compound; space group; case; experiment; theory; remark; result
tin in silicon (001) strained by +1.3% and exposed to chlorine at Δμ = −0.03 eV; -; -; -; r2SCAN; -; "surface energy γ 0.406 J/m2; distance to the nearest boundary in the phase diagram 0.98 eV; ΔE (segregation) -0.0762 eV"
Rb2CaH4; I4/mmm; -; volume 21.57 Å³/atom (diffraction); r2SCAN; -; cell volume per atom 21.2 Å³ per atom
(012) WNiP surface; No. 62; no spin; -; r2SCAN; -; E_vac − E_F 4.64 eV
(110) V8Pt surface; No. 139; -; -; PBE; -; surface energy σ 2.39 J/m2
KBiF4; No. 141; -; -; r2SCAN; -; formation energy per atom -2.76 eV per atom
SrCa3O4; No. 12; -; -; r2SCAN; -; STH level depth 0.85 eV
MgGaIO6; No. 149; -; -; r2SCAN+rVV10; -; formation energy per atom -1.49 eV per atom
Ba2Zn(BO3)2; No. 166; -; Ba2Zn(BO3)2 (Pca21): volume 15.12 Å³/atom (diffraction); r2SCAN; -; cell volume per atom 12.5 Å³ per atom
Na8HgCd3Br16; No. 6; -; -; G₀W₀@r2SCAN; -; quasi-particle gap from single-shot GW 4.23 eV
CdBeSiSe4; No. 82; -; -; r2SCAN; -; cell volume per atom 23.5 Å³ per atom
baddeleyite-type scandium oxyfluoride; -; -; volume 11.46 Å³/atom (diffraction); r2SCAN; -; cell volume per atom 11.4 Å³ per atom
GaAs with 25% AlAs, doped with 10^18.6 cm⁻³ Mg and 10^17.55 cm⁻³ Te, grown at 400 °C with anion share 1 and 10^−1 bar of hydrogen, annealed at 400 °C; -; -; -; VASP (PBEsol); in holes, at the solubility limit; log10 of the doping limit in cm⁻³ 12.52
PBr5; Pbcm; -; formation enthalpy -280 kJ/mol (298 K); HSE06+D3; -; formation energy per atom -0.33 eV per atom
YPt3; P63/mmc; interstitial H; -; r2SCAN; -; "binding energy of an extra hydrogen atom to the host lattice 0.36 eV; lattice volume expansion due to a single hydrogen interstitial 3.6 Å^3; change in the cell's net magnetic moment due to a single hydrogen interstitial 0.00 Bohr magnetons"
CsAs4O6Br; P6/mmm; -; -; optB86b-vdW; -; "density 4.36 g/cm^3; decomposition energy ΔE_d (compound minus competing phases) -38 meV per atom"
ThRu2P2; I4/mmm; (001) surface; -; r2SCAN; -; surface energy σ 1.32 J/m2
(001) CsCaP surface; No. 129; -; -; r2SCAN+rVV10; -; surface energy σ 0.24 J/m2
HP-Bi2O3; P31c; -; Bi2O3 (β, tetragonal, P-421c): band gap 2.58 eV; HSE06; -; theoretical lowest direct bandgap 2.63 eV
4H-SiC, doped with 10^20.15 cm⁻³ Ga, grown at 1600 °C with anion share 1; -; -; -; VASP (PBEsol with hybrid band edges); -; thermodynamic supersaturation 1.10 eV
LuIn3; No. 221; -; -; PBE; -; "density 8.79 g/cm^3; decomposition energy ΔE_d (compound minus competing phases) -45 meV per atom; energy of cohesion 3.10 eV per atom; density of states at the Fermi level 0.52 per eV per atom"
Ra3SiO; Pnma; (100) surface; -; r2SCAN+rVV10; -; surface energy σ 0.52 J/m2
(0001) Cd2SCl2 surface; No. 164; -; -; r2SCAN+rVV10; -; surface energy σ 0.11 J/m2
WSe2 containing 10^19 Nb atoms/cm³, grown at 1100 °C and anion richness 0.75 (0 = anion-poor, 1 = anion-rich); -; -; -; HSE06 defect energies with mass action; in holes, at the solubility limit; log10 of the doping limit in cm⁻³ 21.03
B2 IrAl; No. 221; -; -; r2SCAN; -; r2SCAN resistivity of a square wire of width 8 nm at 300 K 40.0 μΩ-cm